Calculated properties

* monoclinic Al6NbTi (C2/m, #12), +1% biaxial strain in the (100) plane: rev-vdW-DF2 V/N 16.2 Å3/atom
* fcc Pd, -2% biaxial strain in the (001) plane: PET-OMAD-S (machine-learned potential) V/N 14.5 Å3/atom [measured: unstrained Pd (Fm-3m): volume 14.71 Å³/atom (diffraction)]
* cubic MnZrF6 (Fm-3m): PBEsol V/N 17.3 Å3/atom
* orthorhombic BaCa2O9Ti3 (Cmmm, #65), at 3 GPa: r2SCAN V/N 11.7 Å3/atom
* monoclinic Cu4Fe3Pd3Pt2 (P2/m, #10): PET-OMat-S (machine-learned potential) (remark: not the ground state) V/N 13.6 Å3/atom
* monoclinic Cl8GaTa (P2, #3): PET-OMat-S+D3(BJ) (machine-learned potential) V/N 28.2 Å3/atom
* orthorhombic Sn (Imma, #74): r2SCAN V/N 27.6 Å3/atom [measured: Sn (I41/amd): volume 27.06 Å³/atom (298 K, diffraction)]
* Ni3Au (Imm2), +1.5% biaxial strain in the (010) plane: MACE-MPA-0 (machine-learned potential) V/N 13.0 Å3/atom
* alpha-OSn (P4/nmm, #129), started as P4/nmm: PBE+D3(BJ) V/N 17.5 Å3/atom [measured: volume 17.46 Å³/atom (diffraction)]
* FeBC (P-6m2): PBE V/N 8.0 Å3/atom
* orthorhombic BiFe (Cmcm, #63): rev-vdW-DF2 (remark: not the ground state) V/N 19.9 Å3/atom
* rhombohedral Al7In2Ni6 (R3, #146), +1.2% uniaxial strain along [1-100]: PBE V/N 14.9 Å3/atom
* hexagonal InTe (P-6m2, #187): SevenNet-l3i5+D3(BJ) (machine-learned potential) V/N 34.9 Å3/atom [measured: InTe (Fm-3m): volume 29.22 Å³/atom (diffraction)]
* hexagonal CuPSr (P63/mmc, #194): rev-vdW-DF2 V/N 20.9 Å3/atom
* cubic Br3CsSn (Pm-3m, #221), -1% biaxial strain in the (110) plane: LDA V/N 36.9 Å3/atom
* cubic ordered Zr0.5Ti0.5Ir2 (F-43m, #216), at 10 GPa: PBEsol V/N 15.5 Å3/atom
* wurtzite GaN (P63mc, #186): PET-OMAD-S (machine-learned potential) V/N 11.4 Å3/atom [measured: volume 11.52 Å³/atom (diffraction)]
* tetragonal Ba2BiO6Ta (P4/mmm, #123): TPSS V/N 16.0 Å3/atom
* orthorhombic ordered Hf0.25Zr0.75O2 (Pmm2, #25), -0.8% biaxial strain in the (100) plane: PET-MAD-S 1.6+D3(BJ) (machine-learned potential) V/N 11.0 Å3/atom
* 1T-HfSe2 (P-3m1, #164), -1.5% uniaxial strain along [11-20]: PBE+D3(BJ) V/N 23.9 Å3/atom
* cubic CoTi (Pm-3m, #221): PBE (remark: not the ground state) V/N 13.3 Å3/atom
* cubic GdP12Ru4 (Im-3, #204): PBE+U V/N 15.5 Å3/atom
* orthorhombic GeLaPt2Si (Pmm2, #25), +3% biaxial strain in the (100) plane: PBEsol V/N 19.1 Å3/atom
* cubic CuZr (Pm-3m, #221), -1% uniaxial strain along [110]: PBEsol V/N 16.8 Å3/atom